1. Ag3F7Ti in R3m, no. 160, uniaxial strain ∥ [11-20]: +2%, transverse dimensions constant: rev-vdW-DF2 calculated band gap 1.46 eV
2. As4CdMgSi2 in I-4, no. 82, +1.2% strain applied along the [110] axis: DFT-r2SCAN calculated band gap 1.51 eV
3. CuTa5 in P2/m, no. 10: DFT-HSE06 calculated band gap 0.00 eV
4. GeInZn5 in P4/mmm, no. 123, at the lattice parameters of Au5InGe: WC calculated band gap 0.00 eV
5. As5GaY4 in Imm2, no. 44: DFT-PBEsol calculated band gap 1.19 eV
6. wurtzite ZnS in P63mc, +0.75% shear strain between [0001] and [1-100]: DFT-r2SCAN calculated band gap 2.77 eV; vs measured: unstrained ZnS (2H, P63mc): band gap 3.91 eV (2 K, gap at Gamma)
7. α-BiO5PbV, at a pressure of 10 GPa: DFT (LDA) calculated band gap 2.36 eV
8. AlAs3Ga3P in Pmm2, no. 25, -0.75% strain applied along the [010] axis: PBEsol+D3 calculated band gap 1.06 eV
9. Ba2BiO6Os in R-3, no. 148, -0.75% strain applied along the [1-100] axis: DFT (LDA) (remark: not the ground state; doubtful: the gap is so narrow that the bands may be crossed or inverted) calculated band gap 0.03 eV
10. AsBaCs in P4/nmm, no. 129: DFT-HSE06 calculated band gap 1.41 eV
11. In2Te in Cmcm, no. 63: vdW-DF-cx calculated band gap 0.00 eV
12. GaLi2S4Tl in I-4, no. 82, at the lattice parameters of Li2TlGaSe4: HISS calculated band gap 2.86 eV
13. 3R-MoS2 in R3m, no. 160, uniaxial strain ∥ [11-20]: +3%, transverse dimensions constant: B3LYP calculated band gap 1.66 eV
14. CuO2Rb in Cmcm, no. 63: DFT-HSE06 calculated band gap 3.05 eV
15. MgO3Zn2 in I-4m2, no. 119, at a pressure of 5 GPa: DFT (LDA) calculated band gap 1.50 eV; vs measured: MgO3Zn2 (alloy, P63mc): band gap 3.99 eV (film, optical transmission)
16. In2Hf2O7 in C2/m, on the lattice of Sc2Hf2O7: DFT-HSE06 calculated band gap 4.48 eV
17. Rb2Li2CaZnSe4 in C222, +1.12% shear strain between [010] and [001]: PBE0 calculated band gap 3.71 eV
18. BePb2Zn2Te5 in R3m: DFT-HSE06 calculated band gap 0.58 eV
19. TaMnIrRh in Pmmm: DFT-HSE06 (remark: doubtful: it relaxed to a cell whose proportions differ from the given one's by over 8%) calculated band gap 0.00 eV
20. CdCuGaSe3 in Cm, no. 8: B3LYP calculated band gap 1.08 eV
21. F2SSeZn2 in P1, no. 1: DFT-PBEsol calculated band gap 1.83 eV
22. Al7P4SbAs2 in P1: DFT-HSE06 calculated band gap 2.04 eV
23. K2SSb2SeTe2 in P1, no. 1: DFT-HSE06 calculated band gap 1.65 eV
24. AgCdCuSnTe4 in I-4, no. 82: DFT-HSE06 calculated band gap 0.58 eV